Simulation summary

* dicobalt boride (I4/mcm), +1.5% (001) biaxial strain: PET-OMat-S (machine-learned potential) volume per atom 8.8 Å³/atom [lab value: unstrained Co2B (I4/mcm): volume 8.85 Å³/atom (diffraction)]
* AlGa2In3N6 (Cm): MACE-MPA-0 (machine-learned potential) lowest optical-branch frequency at the BZ center (negative for an imaginary mode) 82.52 cm-1
* EuSi3 (P4/mmm): optB88-vdW+U N(E) within ~0.4 eV of EF 0.378 states/eV per atom, max. atomic spin moment ms 6.596 Bohr magnetons
* rock-salt scandium nitride: PBE (remark: without LO-TO splitting) maximum zone-center phonon frequency (no LO-TO splitting) 280 cm-1 [lab value: ScN (Fm-3m): highest zone-centre phonon 340.7 cm⁻¹ (film, spectroscopic ellipsometry)]
* nickel: WC magnetic moment 0.64 μB per atom [lab value: saturation moment per atom 0.6 μB (fcc)]
* ordered Sc0.5Al0.5N (P4/mmm): LDA formation energy per atom -1.79 eV per atom
* ordered Sn0.5Si0.5S2 (P2/m): PET-OMAD-S+D3(BJ) (machine-learned potential) Hill-averaged shear modulus GH 29.48 GPa, aggregate Young's modulus Y (VRH) 73.47 GPa, VRH Poisson's ratio 0.246
* ordered ZnPbAs1.5P0.5 (R3m): PET-MAD-S 1.6 (machine-learned potential) volume per atom 26.0 Å³/atom
* ordered ReTe1.5S0.5, two-dimensional (2D) nanosheet: SevenNet-0 (machine-learned potential) (remark: doubtful: it relaxed to a cell whose proportions differ from the given one's by over 8%) formation energy per atom -0.18 eV per atom
* Sr2CoWS6 (Fm-3m): LDA N(E) within ~0.2 eV of EF 0.668 states/eV per atom, spin polarization near the Fermi level -28.12 %, max. atomic spin moment ms 1.059 Bohr magnetons
* InNbO4 (P-4m2): r2SCAN electron effective mass m* 0.73 m_e
* BiSbSe3 (R3m): PBE+D3(BJ) bulk modulus 41 GPa
* CsRbSiBrI5 (Imm2), +1.6% biaxial strain in the (001) plane: GLLB-SC (remark: doubtful) harmonic average of the effective mass of holes over crystal directions 0.971 m_e
* In2AuCo (Cmmm), +3% (100) biaxial strain: PBE magnetic moment 0.30 μB per atom
* siderite (iron carbonate) (R-3c): r2SCAN volume per atom 9.7 Å³/atom [lab value: volume 9.75 Å³/atom (diffraction)]
* YScAlN3 (P3m1): PBE theoretical minimum vertical band gap 1.528 eV
* KVAl10O17 (Cm): PBE+U formation energy per atom -3.28 eV per atom
* ordered TlGeBr1.5I1.5 (Cm): GW (G₀W₀@PBEsol) theoretical bandgap 0.86 eV
* PbLi3 (Fm-3m): PBE bulk modulus 26 GPa
* Al2Ta (P6222), P = 8 GPa: MACE-MPA-0 (machine-learned potential) volume per atom 15.8 Å³/atom
* Nb3HfN4 (Imm2), +1% (100) biaxial strain: PBEsol N(E) within ~0.2 eV of EF 0.341 states/eV per atom, E_strained − E_unstrained 4.262 meV per atom, average in-plane stress (tensile positive) 6.480 GPa
* Fe2Ni (Fm-3m): PBEsol volume per atom 13.1 Å³/atom
* cubic cesium lead fluoride, biaxially strained by +1.5% in the (001) plane, cell otherwise fixed: MACE-MPA-0 (machine-learned potential) (remark: without LO-TO splitting) maximum zone-center phonon frequency (no LO-TO splitting) 125 cm-1
* HfWS3Te (P3m1), P = 1 GPa: r²SCAN+D3(BJ) volume per atom 21.3 Å³/atom
* orthorhombic tridymite (SiO2) (C2221), +3% uniaxial strain along [010]: CHGNet 0.3.0 (machine-learned potential) volume per atom 16.1 Å³/atom [lab value: unstrained SiO2 (C2221): volume 15.08 Å³/atom (diffraction)]
* 4H-SiC (P63mc), started as P63mc: HSE06 theoretical bandgap 3.16 eV [lab value: band gap 3.28 eV (4H)]
* tetragonal scheelite NaO4I, -1.5% (001) biaxial strain: GLLB-SC electron effective mass m* 0.77 m_e
* gold(I) bromide (I41/amd), P = 2 GPa: AM05 volume per atom 26.4 Å³/atom [lab value: AuBr (I41/amd) at ambient pressure: volume 27.85 Å³/atom (diffraction)]
* MoW2 (Fmmm): PBE N(E) within ~0.2 eV of EF 0.520 states/eV per atom
* rock-salt cesium chloride: PBE+D3 volume per atom 45.6 Å³/atom [lab value: volume 43.24 Å³/atom (diffraction)]
* SiZrO4 (Cmmm): PBEsol formation energy per atom -2.94 eV per atom [lab value: SiZrO4 (zircon, I41/amd): formation enthalpy -2034.2 kJ/mol (298 K)]
* AlTa6SiC4 (P-6m2): PBE N(E) within ~0.4 eV of EF 0.335 states/eV per atom